Computed values

rhombohedral Bi | PBE | volume: 37.2 Å³ per atom [measured: volume = 35.39 Å³/atom (diffraction)]
Al6N5As (space group Cm, #8) | PET-OMat-S (machine-learned potential) | volume: 12.3 Å³ per atom
TiTaC2 (space group Pmmn), +1.6% uniaxial strain along [100] | PBEsol | volume: 10.5 Å³ per atom
zinc-blende GaN, (110) in-plane biaxial strain of +2% | r2SCAN | volume: 11.7 Å³ per atom [measured: unstrained GaN (P63mc): volume = 11.52 Å³/atom (diffraction)]
anatase (TiO2) | PET-MAD-S 1.6 (machine-learned potential) | volume: 11.3 Å³ per atom [measured: volume = 11.17 Å³/atom (diffraction)]
W2MoN3 (space group P-6m2, #187) | MACE-MPA-0 (machine-learned potential) | volume: 9.9 Å³ per atom
HfTiTa2Nb2C6 (space group P3m1), -1.2% uniaxial strain along [0001] | PET-OMat-S (machine-learned potential) | volume: 11.3 Å³ per atom
MnP-type FeAs (space group Pnma, #62) | PBE | volume: 13.5 Å³ per atom [measured: volume = 13.81 Å³/atom (diffraction)]
Pb3Ge2Se5 (space group R-3m, #166), under 1 GPa | PET-OMat-S (machine-learned potential) | volume: 26.5 Å³ per atom
K3Ru2OBr10 (space group I4/mmm, #139) | PBE | volume: 31.8 Å³ per atom
K2NaCl3 (space group I4/mmm, #139), (001) in-plane biaxial strain of -1% | vdW-DF-cx | volume: 28.3 Å³ per atom
MgSeO4 (space group Cmcm, #63) | PET-MAD-S 1.6 (machine-learned potential) | volume: 12.1 Å³ per atom
CoAg (space group P-6m2), -2% uniaxial strain along [11-20] | EAM (force field) | volume: 14.2 Å³ per atom
trigonal Mg3Bi2 | PBEsol+SOC | volume: 27.7 Å³ per atom
Ta2Cr3CN4 (space group P3m1, #156) | MACE-MPA-0 (machine-learned potential) | volume: 9.6 Å³ per atom
ScTaO4 (space group Cmmm, #65) | optB88-vdW | volume: 12.1 Å³ per atom
CoCu (space group Fd-3m) | PET-OMat-S (machine-learned potential) | volume: 11.3 Å³ per atom
TaW (space group Cmme, #67), (100) in-plane biaxial strain of +0.5% | EAM (force field) | volume: 16.9 Å³ per atom
InGaAl2O6 (space group R3, #146), -1.2% axial strain in the [0001] direction | SevenNet-l3i5 (machine-learned potential) | volume: 9.9 Å³ per atom
CoNi (space group P2/m, #10) | PBEsol | volume: 10.4 Å³ per atom
HfV (space group P-6m2, #187), under 10 GPa | PET-OMat-S (machine-learned potential) | volume: 17.0 Å³ per atom
Ti3AlC (space group Pm-3m, #221) | PBEsol | volume: 14.2 Å³ per atom
Sc2AlN3 (space group P-3m1, #164), +3% axial strain in the [1-100] direction | PBEsol | volume: 10.4 Å³ per atom
BaIrO3 (space group Pm-3m, #221) | PET-OMat-S (machine-learned potential) | volume: 13.6 Å³ per atom [measured: volume = 13.79 Å³/atom (diffraction)]
Mo2Pt3Pd (space group Pmm2, #25), (001) in-plane biaxial strain of -1% | PET-MAD-S 1.6 (machine-learned potential) | volume: 14.9 Å³ per atom
CuTe2Cl (space group P21/c) | PBE+D3(BJ) | volume: 26.0 Å³ per atom [measured: volume = 27.39 Å³/atom (diffraction)]
Li2SnMoO6 (space group R-3, #148) | PBEsol+U | volume: 10.7 Å³ per atom
AuAlTeSe (space group Pmm2, #25) | PBEsol+D3(BJ) | volume: 22.3 Å³ per atom
RbNiCl3 (space group P63/mmc) | PET-OMat-S+D3(BJ) (machine-learned potential) | volume: 24.1 Å³ per atom [measured: volume = 24.74 Å³/atom (diffraction)]
Zr4AgCu (space group C2/m, #12) | MACE-MPA-0 (machine-learned potential) | volume: 20.5 Å³ per atom
Ta2GaAl (space group Pmmm), -2.25% biaxial strain in the (001) plane | PBEsol | volume: 15.8 Å³ per atom
H2ZrTeO6 (space group R-3, #148), under 4 GPa | PET-MAD-S 1.6 (machine-learned potential) | volume: 9.0 Å³ per atom